CoPtAsI in P3m1, no. 156 was studied in DFT (PBEsol), where its V/N equals 18.4 A^3/atom.
Within DFT (PBEsol), CO2 in C2 (-4.5% biaxial strain in the (001) plane, other dimensions held) (remark: doubtful) is found to have a conduction-band effective mass of 1.54 m0.
FeCo3 in Pmm2, no. 25 (-1% biaxial strain in the (001) plane) was studied in DFT (PBEsol), where its maximum distance from Co to its first-shell neighbors equals 2.492 Å and its out-of-plane strain normal to (001) equals 0.912 %.
ScCu2GaO4 in P-3m1, no. 164 (on the lattice of ScCu2InO4) was studied in GW (G0W0 from PBE), where its theoretical bandgap equals 1.82 eV.
Within PBE+D3(BJ), Mo2SSe2Te in P21/m, no. 11 (+1.2% biaxial strain in the (001) plane) is found to have a hole effective mass (harmonic mean over directions) of 0.996 m0, a ΔE vs. the undeformed cell of 3.434 meV per atom and an average in-plane normal stress (+ tensile, − compressive) of 2.281 GPa.
Ti2CoAl in P4/mmm, no. 123 was studied in MACE-MPA-0 (machine-learned potential), where its V/N equals 14.4 A^3/atom.
W2CrO9 in Cmmm, no. 65 was studied in DFT (PBEsol), where its formation enthalpy equals -1.88 eV atom⁻¹.
Hf2N2S in P63/mmc, no. 194 (-1.5% biaxial strain in the (0001) plane) was studied in HSE06@PBE, where its theoretical direct band gap equals 3.134 eV.
Within rigid-ion Morse (force field), Ba2Zr2Ti3O12 in R-3, no. 148 (+1.5% uniaxial strain along [11-20]) is found to have a ΔE vs. the undeformed cell of 1.237 meV per atom and a uniaxial stress (tension positive) of 1.903 GPa.
Within DFT (PBEsol), Ag3Ga5 in Amm2, no. 38 (on the lattice of Ag3Al5) is found to have an average nearest-neighbor distance of 2.774 Å and a ⟨dNN⟩ (Ga site, 12-fold coordination) of 2.849 Å.
In the lab, BiSI (Pnma) shows an optical gap of 1.64 eV (optical absorption). demicheleite-(I) (BiSI) was studied in r2SCAN+rVV10, where its theoretical bandgap equals 2.04 eV.
HfTi3N4 in Pm-3m was studied in DFT (PBEsol), where its K0 equals 293 GPa.
scheelite-type KRuO4 was studied in AM05 (remark: doubtful), where its D(E) averaged from about 0.4 eV below to about 0.4 eV above EF equals 0.566 states/eV per atom and its spin polarization P close to the Fermi level equals 49.87 %.
When Re (P63/mmc) at ambient pressure is measured, the volume is 14.71 Å³/atom (diffraction). Within optB88-vdW, hexagonal close-packed Re (at 2.5 GPa) is found to have a V/N of 14.8 A^3/atom.
ScTiCN in R3m, no. 160 was studied in PET-MAD-S 1.6 (machine-learned potential), where its softest optical mode frequency at q = 0 (negative if unstable) equals 196.0 cm⁻¹.
Pb2SnI6 in P3m1, no. 156 was studied in PBE0@PBE, where its theoretical bandgap equals 3.26 eV.
Within DFT (PBE), K3PS4 in I-42m is found to have a formation enthalpy of -0.91 eV atom⁻¹.
Ag2NiSn in P4/nmm, no. 129 (-1.5% biaxial strain in the (001) plane) was studied in DFT (PBEsol) (remark: doubtful), where its ΔE vs. the undeformed cell equals 2.317 meV per atom.
Within PET-OMat-S (machine-learned potential), OsRu3As8 in C2/m, no. 12 is found to have a V/N of 17.2 A^3/atom.
Within MACE-MPA-0 (machine-learned potential), AlB2As3 in Amm2 (remark: doubtful: it includes the strain energy of another functional's geometry) is found to have a formation enthalpy of 0.40 eV atom⁻¹.
Within rigid-ion Morse (force field), TiSiO4 in F-43m, no. 216 (started as F-43m) is found to have a V/N of 20.0 A^3/atom.
Experiment gives KInTe2 (I4/mcm) a volume of 33.78 Å³/atom (296 K, diffraction). KInTe2 in I4/mcm, no. 140 was studied in DFT (PBEsol), where its V/N equals 33.3 A^3/atom.
NaBiHf2O6 in P4/mmm, no. 123 was studied in r2SCAN meta-GGA, where its theoretical bandgap equals 2.51 eV.
Within LAK, La2ScTiO6 in P4/mmm, no. 123 (at 8 GPa) (remark: doubtful) is found to have a net magnetization of 0.06 Bohr magnetons per atom.